DFT results

Task: estimate the r²SCAN result for Cr3Ge in Pm-3n (-1% biaxial strain in the (001) plane) (remark: without LO-TO splitting).
Answer: top optical phonon 345 cm⁻¹

Q: What does HSE give for Ti2HfBi in P4/mmm (with the lattice vectors of Ti2TaBi)?
A: The density of states within about 0.2 eV of the Fermi level is 0.652 states/eV per atom and the mean Fermi velocity is 3.418 10⁵ m/s.

Q: What does GGA-PBEsol give for ordered CuIn0.5Ga0.5Se2 in I-4 (uniaxial strain ∥ [110]: +1%)?
A: The volume is 23 Å³ per atom.

Q: What does HSE give for stannite Cu2ZnSiTe4 (under an applied pressure of 3 GPa)?
A: The change in volume is -4.872 %.

Q: What does optB88-vdW give for BaPbCl4 in P4/mmm?
A: The calculated band gap is 3.3 eV.

Q: What does r²SCAN give for Ba4SeS5 in Cm?
A: The volume is 30 Å³ per atom.

Q: What does r²SCAN give for Au3TeSe3Br in R3m?
A: The mean electron mass is 0.47 electron masses.

Task: estimate the Stillinger-Weber (force field) result for ordered Cd0.5Zn0.5Se in P-4m2 ((001) in-plane biaxial strain of +1%).
Answer: volume 25 Å³ per atom

Q: What does LAK give for CaPt2GaSi in I4mm?
A: The density of states within about 0.2 eV of the Fermi level is 0.494 states/eV per atom.

Task: estimate the GGA-PBEsol result for Ga2AlPSb2 in I-4m2 (remark: without LO-TO splitting).
Answer: top optical phonon 292 cm⁻¹

Q: What does HSE give for Ba2Sr3Pd in C2/m?
A: The volume is 52 Å³ per atom.

When Fe0.2Ni0.8 (alloy, fcc, Fm-3m) is measured, the density is 8.65 g/cm³ (298 K).
Q: What does r²SCAN give for FeNi4 in Immm?
A: The lattice constant a is 2.477 Å, the lattice constant b is 3.501 Å, the lattice constant c is 12.43 Å, the density is 8.954 g/cm³ and the mean distance to the nearest neighbour is 2.456 Å.

Q: What does mBEEF give for SrHgIn2Ge in I4mm (-2.4% biaxial strain in the (110) plane)?
A: The density of states within about 0.2 eV of the Fermi level is 0.294 states/eV per atom, the energy relative to the unstrained cell is 5.088 meV/atom and the mean in-plane stress, positive in tension is -1.377 GPa.

Q: What does r²SCAN give for Ba2CuAuO4 in P4/mmm (-3% biaxial strain in the (100) plane, other dimensions held)?
A: The net moment is 0.1 μB per atom.

Task: estimate the HSE result for Ca2RhCuGa in Imm2.
Answer: density of states within about 0.2 eV of the Fermi level 0.364 states/eV per atom

Task: estimate the HSE03 result for KHSe in R3m.
Answer: elastic Debye temperature 157.3 K

Task: estimate the SevenNet-l3i5 (machine-learned potential) result for Ag2ZnZrTe4 in I-4.
Answer: energy of formation -0.4 eV per atom

Q: What does PBEsol+DMFT give for Nb3Mo2 in I4/mmm?
A: The largest lasting moment of a d shell in the paramagnet is 0.058 μB, the largest instantaneous moment of a d shell is 1.745 μB and the mass enhancement of the quasiparticles is 1.095.

Task: estimate the HSE result for TiCoSb in P4/nmm.
Answer: energy of formation -0.3 eV per atom

Q: What does r²SCAN give for GaAlPBi in Pmm2 (on the lattice of GaAlPSb)?
A: The mean distance to the nearest neighbour is 2.460 Å and the mean distance from the Bi site to its 4 nearest neighbours is 2.637 Å.

Task: estimate the PBEsol+SOC result for Ca4P2IBr in P2/m.
Answer: lowest optical phonon at the zone centre (negative if imaginary) 57.09 cm⁻¹

Task: estimate the r²SCAN result for Ni5Ge in P2/m.
Answer: density 9.305 g/cm³, mean distance to the nearest neighbour 2.468 Å and mean distance from Ge to its 12 nearest neighbours 2.491 Å

Q: What does TM give for KIrS2 in P-3m1?
A: The mean electron mass is 0.44 electron masses.

When NaAsS2 (P21/c) is measured, the band gap is 2.23 eV.
Q: What does GGA-PBEsol give for NaAsS2 in C2/c?
A: The calculated smallest direct gap is 1.173 eV.